Simulation summary

manganese(II) metasilicate (MnSiO₃) [R3̄, No. 148], (0001) biaxial strain, ε = +0.8% by HISS → lowest optical phonon frequency at Γ (imaginary shown as negative) 179.4 1/cm
TiAgAl3 [P3m1] by hybrid DFT (HSE06) → electronic density of states near the Fermi level (within about 0.2 eV) 0.488 states/eV per atom
InAlPBi [P-4m2] by DFT-LDA → lowest optical phonon frequency at Γ (imaginary shown as negative) 29.60 1/cm
OScY₃ [Pm3̄m, No. 221] by DFT (r2SCAN) → bulk modulus B0 68 GPa
Cd2TiSe2S2 [Fmm2] by rVV10 (remark: doubtful: it includes the strain energy of another functional's geometry) → E_f -0.79 eV per atom
Hf3C2N [I4/mmm] by DFT (PBEsol) → electronic density of states near the Fermi level (within about 0.2 eV) 0.199 states/eV per atom, modulus of rigidity (Hill average) 202.6 GPa, VRH-averaged elastic modulus E 483.2 GPa, stiffness matrix element C12 156.0 GPa, stiffness matrix element C13 108.2 GPa, stiffness matrix element C44 185.9 GPa
CsSe₄TlY₂ [P6̄m2, No. 187], [0001] axis strained uniaxially by -0.5% by DFT (PBEsol) (remark: without LO-TO splitting) → highest optical phonon frequency at Γ 224 1/cm
AsAu₂PSe₈ [C2, No. 5] by DFT (r2SCAN) → calculated minimum vertical band gap 0.848 eV
Cs2HfCl4Br2 [C2/m] by PET-OMAD-S (machine-learned potential) → lowest optical phonon frequency at Γ (imaginary shown as negative) 33.96 1/cm
RuNi7 [Fm-3m] by WC → electronic density of states near the Fermi level (within about 0.2 eV) 1.726 states/eV per atom, spin polarization near EF -49.16 %, maximum site-projected spin moment 0.826 Bohr magnetons
ZnHgS2 [I-42d] by CAM-B3LYP → modulus of rigidity (Hill average) 28.40 GPa, VRH-averaged elastic modulus E 74.99 GPa, stiffness matrix element C11 93.47 GPa, stiffness matrix element C12 58.96 GPa, stiffness matrix element C13 57.88 GPa, stiffness matrix element C33 90.08 GPa
OsPt₅ [Cmmm, No. 65] by PET-OMat-S (machine-learned potential) → bulk modulus B0 251 GPa
Al₂AsInP₂ [P3m1, No. 156], (101̄0) biaxial strain, ε = +4.5% by PET-MAD-S 1.6 (machine-learned potential) → atomic volume 24.4 Å³/atom
InGaPSb [Pmm2], +3% uniaxial strain along [100], other dimensions held by hybrid DFT (HSE06) (remark: without LO-TO splitting) → highest optical phonon frequency at Γ 313 1/cm
HfS₂Se₄V₂ [P3m1, No. 156] by rVV10 → atomic volume 21.6 Å³/atom
Heusler Ga₂LiRh by DFT (PBEsol) → E_f -0.57 eV per atom
CaCd₂Sb₂ [P3̄m1, No. 164], P = 2 GPa by PET-OMAD-S (machine-learned potential) (remark: doubtful) → mean phonon thermal conductivity κph at a temperature of 300 K 1.761 W/m-K, lattice contribution to the thermal conductivity normal to the c axis at 300 K 1.866 W/m-K, lattice thermal conductivity parallel to c (300 K) 1.550 W/m-K, Tr(κL)/3 at 300 K with zero isotopic mass variance 1.767 W/m-K; vs observed: CaCd2Sb2 (P-3m1) at ambient pressure: thermal conductivity = 1.06 W/(m K) (295 K, less the electrons' part, measured total less a negligible Wiedemann-Franz part)
Sr2SiO4 [I4/mmm] by MACE-MPA-0 (machine-learned potential) → lowest optical phonon frequency at Γ (imaginary shown as negative) 140.9 1/cm
B₆GaMn₂ [R3̄m, No. 166], using the Al₂GaB₆ cell parameters by WC → net magnetic moment μ 0.60 μB/atom
Ru₂TaZr [Fm3̄m, No. 225] by DFT (PBEsol) (remark: without LO-TO splitting) → highest optical phonon frequency at Γ 211 1/cm
Ga₂GeSe [I4̄2d, No. 122], P = 8 GPa by DFT (r2SCAN) → lowest optical phonon frequency at Γ (imaginary shown as negative) 56.94 1/cm
Be₂N₃P [Cmc2₁, No. 36], [001] axis strained uniaxially by +1.5% by r²SCAN+D3(BJ)-ATM → static dielectric constant 8.7
ordered Rb₀.₅Na₀.₅MgP [P4mm, No. 99] by r²SCAN+D4 → calculated minimum vertical band gap 1.794 eV
CSc₃ [R3̄c, No. 167], using the Sc₃O cell parameters by AM05 → electronic density of states near the Fermi level (within about 0.2 eV) 1.325 states/eV per atom
AlGa₂NSb₂ [Imm2, No. 44] by optB86b-vdW → E_f -0.16 eV per atom
NaOsF6 [R-3m] by vdW-DF-C09 → lowest optical phonon frequency at Γ (imaginary shown as negative) -67.02 1/cm
silver zinc iodide (Ag₂ZnI₄) [I4̄, No. 82] by DFT (r2SCAN) → atomic volume 35.9 Å³/atom
ordered GaAs₀.₈Sb₀.₂ [R3m, No. 160], using the In₅As₄Sb cell parameters by DFT (PBEsol) (remark: without LO-TO splitting) → highest optical phonon frequency at Γ 197 1/cm
GeMg₃N [Pm3̄m, No. 221] by DFT (PBEsol) → atomic volume 15.2 Å³/atom
Li2BaTiO4 [I-42m] by MACE-MPA-0 (machine-learned potential) (remark: without LO-TO splitting) → highest optical phonon frequency at Γ 693 1/cm
titanium monoarsenide (TiAs) [P6₃/mmc, No. 194], P = 5 GPa by DFT (PBEsol) → atomic volume 16.2 Å³/atom
AgLiO₄Rb₂Th [Cm, No. 8] by DFT (r2SCAN) (remark: doubtful) → reciprocal of the direction-averaged inverse hole effective mass 3.157 m0